Calculated properties

We ran r2SCAN on B₆Hf₂Zr (No. 191) and found that its density of electronic states g(E) within roughly 0.2 eV on either side of the Fermi level is 0.080 states/eV per atom, its polycrystalline shear modulus in the Voigt-Reuss-Hill approximation is 250.2 GPa, its Hill Young's modulus E_H is 565.9 GPa, its single-crystal elastic constant C11 is 612.1 GPa, its single-crystal elastic constant C12 is 62.95 GPa and its single-crystal elastic constant C13 is 123.8 GPa.
We ran LDA on Sn2CuIn (P4/mmm) and found that its density of electronic states g(E) within roughly 0.2 eV on either side of the Fermi level is 0.409 states/eV per atom.
When CrMn₂Pt (No. 123) is calculated with WC (remark: doubtful: the run may have ended in a false, metastable or unconverged electronic or spin state), the density of electronic states g(E) within roughly 0.2 eV on either side of the Fermi level is 1.305 states/eV per atom, the avg. Fermi velocity v_F is 2.670 10⁵ m/s and the largest atomic spin magnetic moment is 0.000 μB.
We ran optB86b-vdW on indium metal (In) (No. 139) (uniaxial [110] strain of +0.8%) and found that its density of electronic states g(E) within roughly 0.2 eV on either side of the Fermi level is 0.434 states/eV per atom, its avg. Fermi velocity v_F is 15.27 10⁵ m/s, its direction-averaged Drude plasma frequency is 10.18 eV and its ⟨ρλ⟩ (orientational average) is 7.594 10⁻¹⁶ Ω m². Measurements on unstrained In (I4/mmm) find a plasma energy of 10.9 eV (unrestricted Drude plus two-Lorentz fit).
We ran optB88-vdW on C₂HfTi₂ (No. 166) and found that its density of electronic states g(E) within roughly 0.2 eV on either side of the Fermi level is 0.593 states/eV per atom.
We ran HSE06 on CuSr (No. 166) and found that its density of electronic states g(E) within roughly 0.2 eV on either side of the Fermi level is 0.466 states/eV per atom and its avg. Fermi velocity v_F is 6.090 10⁵ m/s.
We ran LDA on YZn3Al2 (P6/mmm) and found that its density of electronic states g(E) within roughly 0.2 eV on either side of the Fermi level is 0.470 states/eV per atom.
When Cu₂PtSn₂ (No. 187) is calculated with LDA, the density of electronic states g(E) within roughly 0.2 eV on either side of the Fermi level is 0.307 states/eV per atom.
When W2Si3C5 (R3m) is calculated with rev-vdW-DF2, the density of electronic states g(E) within roughly 0.2 eV on either side of the Fermi level is 0.286 states/eV per atom.
We ran HSE06 on Al₄NiSi (No. 123) (at the lattice parameters of PtAl₄Si) and found that its density of electronic states g(E) within roughly 0.2 eV on either side of the Fermi level is 0.221 states/eV per atom.
We ran BEEF-vdW on Sc2SbBi (P63/mmc) (+1.5% biaxial strain in the (0001) plane) and found that its density of electronic states g(E) within roughly 0.2 eV on either side of the Fermi level is 0.234 states/eV per atom, its total energy per atom referenced to zero strain is 3.268 meV per atom and its mean in-plane stress (negative in compression) is 1.254 GPa.
When ScZn₃ (No. 194) is calculated with PBEsol, the density of electronic states g(E) within roughly 0.2 eV on either side of the Fermi level is 0.484 states/eV per atom.